r2SCAN predicts that MgP2 (I4122) has a calculated density of 2.225 g cm⁻³, an average distance from each atom to its closest neighbor of 2.336 angstrom, a lattice parameter a of 7.669 angstrom, a unit-cell edge length c of 4.377 angstrom and an average nearest-neighbor distance at the 4-coordinate P site of 2.398 angstrom.
rVV10 predicts that SnGe3S2Se6 (Pm) has a cell volume per atom of 23.6 Å3/atom.
PBEsol predicts that CuRhScSi2 (F222) has a mean density of states in a window of roughly ±0.4 eV centred on E_F of 0.573 states/eV per atom, an ω_max(Γ) of the simulation cell of 500.4 cm-1 and a mixing enthalpy with respect to I4/mmm ScRh2Si2 and I4/mmm ScCu2Si2 of 43.26 meV atom⁻¹.
PBEsol predicts that ordered Ba0.25Sr0.75O (Pm-3m) (remark: without LO-TO splitting) has a maximum zone-center phonon frequency (no LO-TO splitting) of 291 cm-1.
r2SCAN gives CoCuIn2 (Imm2) a magnetization M of 0.32 μ_B/atom.
r2SCAN predicts that Ba2CoIn (R3m) has an enthalpy of formation of 0.08 eV per atom.
HSE06 gives YNiRh (P-6m2) a theoretical band gap of 0.00 eV.
AM05 predicts that MnFePt2Ni4 (C222) has a magnetization M of 1.14 μ_B/atom.
DD-r²SCANH predicts that AlGaN4Sc2 (C2/m) has a theoretical band gap of 2.47 eV.
TM predicts that BiKO6Y2 (R3) (P = 8 GPa) has a cell volume per atom of 14.5 Å3/atom.
WC gives RhSc3Si2Y3 (P-62m) a theoretical band gap of 0.00 eV.
PBEsol on HSE06 bands+SOC predicts that AlN (Fm-3m) (+1.2% shear strain between [110] and [001]) has an electron mobility averaged over all directions at room temperature of 716.6 cm²/Vs and a hole mobility at room temperature averaged over x, y and z of 128.4 cm²/Vs. Experiment gives unstrained AlN (P63mc) an electron mobility of 426 cm²/(V s). Experiment gives unstrained AlN (wurtzite, P63mc) a hole mobility of 14 cm²/(V s) (300 K, intrinsic).
r²SCAN+D3(BJ)-ATM gives rock-salt SrO (Fm-3m) (+1.6% biaxial strain in the (001) plane) a minimum optical phonon frequency ω_min at the Γ point (imaginary modes negative) of 185.0 cm-1, an orientationally averaged electronic relative permittivity ε_r,∞ of 3.510, a zero-frequency electronic refractive index (directional average) of 1.873 and a refractive index difference n_e − n_o of 0.004. Measurements on unstrained SrO (Fm-3m) find a refractive index of 1.87 (at 589.3 nm, 293 K). Measurements on unstrained SrO (rocksalt, Fm-3m) find an electronic permittivity of 3.46.
HISS predicts that YbLu3Co8 (P-4m2) has a theoretical band gap of 0.00 eV.
r²SCAN+D4 predicts that AsBeNa (P63/mmc) has an enthalpy of formation of -0.53 eV per atom.
SevenNet-l3i5 (machine-learned potential) gives In4BPSb4 (R3m) a G_VRH of 6.10 GPa, a Young's modulus (Voigt–Reuss–Hill average) of 17.35 GPa, a second-order elastic constant C11 of 37.58 GPa, a second-order elastic constant C12 of 35.48 GPa, a second-order elastic constant C13 of 28.66 GPa and a second-order elastic constant C33 of 90.09 GPa.
MACE-MPA-0+D3(BJ) (machine-learned potential) gives O1-NiO2 (P-3m1) (remark: doubtful: it relaxed to a cell whose proportions differ from the given one's by over 8%) a cell volume per atom of 11.1 Å3/atom.
r²SCAN+rVV10 gives Ni5PSi (P4/mmm) a theoretical band gap of 0.00 eV.
BEEF-vdW gives F6Fr3Sc (I4/m) an enthalpy of formation of -3.38 eV per atom.
evGW@r²SCAN gives Mg2SeTe3Zn2 (R3m) (+2% uniaxial deformation along [11-20]) a theoretical band gap of 3.00 eV.
SevenNet-l3i5+D3(BJ) (machine-learned potential) predicts that ClFILu (R3m) has a minimum optical phonon frequency ω_min at the Γ point (imaginary modes negative) of 66.49 cm-1.
SevenNet-0 (machine-learned potential) predicts that CGe2PbSi2 (Cm) has a cell volume per atom of 21.4 Å3/atom.
PET-OMAD-S (machine-learned potential) predicts that ordered Ge0.25Si0.75 (R-3) has a cell volume per atom of 18.6 Å3/atom.
LDA predicts that AgSr2 (Pnnm) (P = 4 GPa) has a mean density of states in a window of roughly ±0.2 eV centred on E_F of 0.738 states/eV per atom.
PBEsol predicts that orthorhombic MgSiN2 (Pna21) (-1.2% uniaxial strain along [100]) has an ε_s of 8.8. Measurements on unstrained MgSiN2 (Pna21) find a static permittivity of 9.5 (powder).
PET-MAD-S 1.6+D3(BJ) (machine-learned potential) gives CsFr2I6K3 (C2/m) a G_VRH of 6.27 GPa, a Young's modulus (Voigt–Reuss–Hill average) of 15.66 GPa, a ν_VRH of 0.249, a polycrystalline longitudinal elastic wave velocity v_l of 2.182 km s⁻¹, a transverse acoustic velocity v_T in polycrystalline form of 1.262 km s⁻¹ and an elastic Debye temperature θ_D of 112.3 K.
rev-vdW-DF2 gives Cu2InMg (P4/mmm) a cell volume per atom of 16.1 Å3/atom.
PBEsol predicts that AgIn2Zn (Pm) (with the lattice vectors of Au2AgZn) has an average distance from each atom to its closest neighbor of 2.691 angstrom and an average nearest-neighbor distance at the 13-coordinate In site of 2.915 angstrom.
HSE06 predicts that BaHfLi2O4 (I-42m) has a cell volume per atom of 14.1 Å3/atom.
r²SCAN+D4 predicts that Ba4P2ClBr (P2/m) has an ε_s of 13.8.
r2SCAN predicts that B3In2N5 (I-4m2) (P = 2 GPa) has a cell volume per atom of 9.0 Å3/atom.
PBEsol predicts that Ag2BaCl8 (I422) has a calculated density of 3.425 g cm⁻³, an average distance from each atom to its closest neighbor of 2.377 angstrom, a lattice parameter a of 7.004 angstrom, a unit-cell edge length c of 12.58 angstrom and a mean radius of the first coordination shell around the chlorine site of 2.303 angstrom.